DFT results

According to r²SCAN, orthorhombic SnGeSe2 [Pmn21, #31] (-0.75% biaxial strain in the (010) plane) has a calculated smallest direct gap of 0.932 eV.

At the GGA-PBEsol level, NiAs-type TiAs shows a calculated density of 5.953 g cm⁻³, an average nearest-neighbor distance ⟨dNN⟩ of 2.578 angstrom, a length of lattice vector a of 3.605 angstrom, a cell parameter along the c axis of 6.085 angstrom and an avg. NN distance at the Ti site (8 neighbors) of 2.694 angstrom. Experiment gives it a = 3.64, c = 6.15 Å (β, NiAs type).

According to GGA-PBE, BaTiO3 [Amm2] (+1% biaxial strain in the (001) plane) (remark: without LO-TO splitting) has a highest-frequency Γ mode without LO–TO splitting of 546 cm⁻¹. In the lab, unstrained BaTiO3 (Amm2) shows a highest zone-centre phonon of 532 cm⁻¹ (Raman scattering).

According to MEAM (force field), wurtzite AlN [P63mc, #186] (-4.5% uniaxial strain along [11-20]) has a strain-induced change in total energy of 15.34 meV per atom and a uniaxial stress σ (positive in tension) of -11.21 GPa.

According to GGA-PBEsol, La3NbO7 [Cmcm] (-3.6% biaxial strain in the (001) plane, other dimensions held) has a strain-induced change in total energy of 41.49 meV per atom and a mean biaxial stress (tension positive) of -13.62 GPa.

At the SevenNet-0 (machine-learned potential) level, LaScAl2O6 [P-3m1] shows an elastic tensor component C44 of 113.7 GPa, a νH of 0.323, an aggregate compressional wave velocity VP of 7.266 km s⁻¹, a polycrystalline transverse sound velocity of 3.716 km s⁻¹ and a Debye temperature from elastic constants of 540.6 K.

According to PET-MAD-S 1.6 (machine-learned potential), NbTiSiGe [Pmmm] has a volume of 15.8 Å^3/atom.

According to GGA-PBEsol, monoclinic Hf5ZrN6 [C2/m, #12] (-1% biaxial strain in the (001) plane) has a maximum first-shell bond length around zirconium of 2.279 angstrom and an out-of-plane strain normal to (001) of 0.861 %.

At the DFT-LDA level, monoclinic YScAl2N4 [P2/m, #10] (-1% biaxial strain in the (001) plane) shows a softest optical mode frequency at q = 0 (negative if unstable) of 129.8 cm⁻¹.

According to GGA-PBE, tetragonal CeRuPO [P4/nmm, #129] (remark: doubtful: the average over energy may be far from the value at the Fermi level itself, and can even change the other way) has a DOS near EF (about ±0.2 eV) of 0.269 states/eV per atom and a spin polarization near the Fermi level of -4.32 %.

At the GFN1-xTB (tight binding) level, monoclinic Ti6CN5 [P2/m, #10] shows a volume of 9.3 Å^3/atom.

At the r²SCAN level, Y2MnCoO6 [P-6m2] (remark: not the ground state) shows a calculated VBM–CBM gap of 0.00 eV.

According to MACE-MPA-0 (machine-learned potential), cubic NbWCo4 [F-43m, #216] (+3% uniaxial strain along [001]) has a volume of 12.5 Å^3/atom.

According to GGA-PBEsol, cubic CdAu2Sn [F-43m, #216] has a formation energy per atom of 0.01 eV atom⁻¹.

At the MACE-MPA-0 (machine-learned potential) level, monoclinic Y6InGaN8 [C2/m, #12] (+0.8% uniaxial strain along [010]) shows a volume of 14.0 Å^3/atom.

At the optB86b-vdW level, rhombohedral HfZrO4 [R-3m, #166] shows a calculated smallest direct gap of 3.645 eV.

At the MACE-MPA-0 (machine-learned potential) level, cubic Li3Zn [Fm-3m, #225] (remark: without LO-TO splitting) shows a highest-frequency Γ mode without LO–TO splitting of 350 cm⁻¹.

At the vdW-DF-cx level, tetragonal Sc2GaAlN4 [P4/mmm, #123] shows a polycrystalline shear modulus in the Voigt-Reuss-Hill approximation of 158.0 GPa, a polycrystalline Young's modulus (Hill) of 378.0 GPa, an elastic tensor component C11 of 455.6 GPa, an elastic tensor component C12 of 63.60 GPa and an elastic tensor component C13 of 117.2 GPa.

At the GGA-PBE level, 4H-ZnS [P63mc] (+1.5% biaxial strain in the (0001) plane) shows a me* of 0.17 mₑ. When unstrained ZnS (hexagonal (C6v)) is measured, the electron mass is 0.28 m_e (single crystal).

According to GGA-PBEsol, rhombohedral In4Al3P3As4 [R3m, #160] (-1% biaxial strain in the (0001) plane) has a harmonic mean of the directional hole effective masses of 0.147 mₑ, a strain-induced change in total energy of 2.238 meV per atom and a mean biaxial stress (tension positive) of -1.452 GPa.

At the PBE+D3 level, CuAu-ordered InGaP2 [P-4m2, #115] (on the lattice of InAlP2) shows a harmonic mean of the directional hole effective masses of 0.148 mₑ.

According to DFT-LDA, cubic MnLi [Pm-3m, #221] (on the lattice of MnV) has a DOS near EF (about ±0.2 eV) of 0.995 states/eV per atom, a ⟨vF⟩ of 2.946 10⁵ m/s, a spin polarization near the Fermi level of -42.96 % and a maximum site-projected spin moment of 2.869 μ_B.

At the GGA-PBEsol level, Si2CGe [Pmn21] (+1.5% biaxial strain in the (001) plane) (remark: doubtful) shows a strain-induced change in total energy of 5.874 meV per atom.

According to GGA-PBEsol, orthorhombic Ga2BP3 [Imm2, #44] (at 20 GPa) has a volume of 14.6 Å^3/atom.